With PET-OMat-S (machine-learned potential), we obtain for BiCuOSe [P4/nmm, tetragonal] (biaxial ε∥ = -3%, (110) plane) (remark: without LO-TO splitting) a top zone-centre optical mode of 454 cm^-1. Calculations on ilmenite LiNbO3 ((0001) biaxial strain, ε∥ = +2.4%, ε⊥ = 0) with DFT (PBEsol) (remark: without LO-TO splitting) yield a top zone-centre optical mode of 754 cm^-1. Measurements on unstrained LiNbO3 (R-3) find a highest zone-centre phonon of 738 cm⁻¹ (powder, Raman scattering).